Simulation summary

Formula, Space group, System, Functional, Remark, Result, experiment
V3SSe2Te3, -, "ultrathin sheet, on the lattice of Pt3SSe2Te3", rev-vdW-DF2, -, net spin moment 0.42 μB/atom, -
PbHgTe2, P3m1, -, r2SCAN meta-GGA, -, formation energy from the elements -0.22 eV/atom, -
W2Se3Te, Imm2, -, PET-OMat-S+D3(BJ) (machine-learned potential), -, G_VRH 34.21 GPa; Hill-averaged Young's modulus 84.38 GPa; Poisson's ratio νH in the Hill approximation 0.233, -
NaLiMg2F6, Amm2, at 10 GPa, r2SCAN meta-GGA, -, cell parameter a 7.064 Å; b-axis length 2.849 Å; c 9.145 Å; mass per unit volume 3.474 g cm⁻³; ⟨dNN⟩ 1.955 Å; minimum first-shell distance around Na 2.165 Å, -
Li2HfWO6, C2, +0.8% uniaxial strain along [001], HSE06@PBE, -, calculated direct band gap 5.342 eV, -
W2MoReS8, P3m1, "+1.6% biaxial strain in the (11-20) plane, other dimensions held", PBE+D3(BJ), -, ⟨dNN⟩ 2.404 Å; minimum first-shell distance around Re 2.390 Å; maximum first-shell bond length around rhenium 2.400 Å, -
FePd3, Pmmm, -, PET-OMat-S (machine-learned potential), -, compression modulus 133 GPa, "FePd3 (atomically ordered cubic (Cu3Au type), Pm-3m): bulk modulus = 188 GPa (single crystal, high-pressure single-crystal neutron diffraction)"
MnFe3, Pm-3m, "+1.5% biaxial strain in the (001) plane, other dimensions held", MACE-MPA-0 (machine-learned potential), without LO-TO splitting, highest phonon wavenumber at q = 0 (without LO–TO splitting) 163 cm-1, -
Si, Ia-3, -, SCC-DFTB (tight binding), -, compression modulus 101 GPa, "bulk modulus = 117 GPa (Si-III (bc8), pressure derivative fixed at 5, compression)"
Sr2HfRuO6, P4/mbm, +2% biaxial strain in the (001) plane, PET-MAD-S 1.6 (machine-learned potential), -, strain energy per atom 10.39 meV atom⁻¹; mean in-plane stress (negative in compression) 6.289 GPa, -
BaMg2Bi2, P-3m1, on the lattice of BaMg2Sb2, DFT (PBE), -, compression modulus 41 GPa, -
YScN2, P4/mmm, -, DFT (PBEsol), -, cell parameter a 3.315 Å; c 4.675 Å; mass per unit volume 5.232 g cm⁻³; ⟨dNN⟩ 2.337 Å, -
HfO2, P3_121, -, SCAN, doubtful: it includes the strain energy of another functional's geometry, ΔE relative to the rutile structure 358.0 meV atom⁻¹, -
In2GaAlSb4, Cm, -, DFT (PBEsol), -, lowest zone-centre optic mode frequency (negative when imaginary) 34.36 cm-1, -
ordered Sn0.5Si0.5O2, Cmmm, -, DFT (PBE), -, CBM effective mass 0.25 m_e, -
ordered MoS0.5Se1.5, -, "ultrathin sheet, -0.75% biaxial strain in its plane", r2SCAN meta-GGA, -, ⟨dNN⟩ 2.463 Å; thickness between the outermost atoms 3.381 Å; minimum first-shell distance around Mo 2.399 Å; maximum first-shell bond length around molybdenum 2.535 Å, -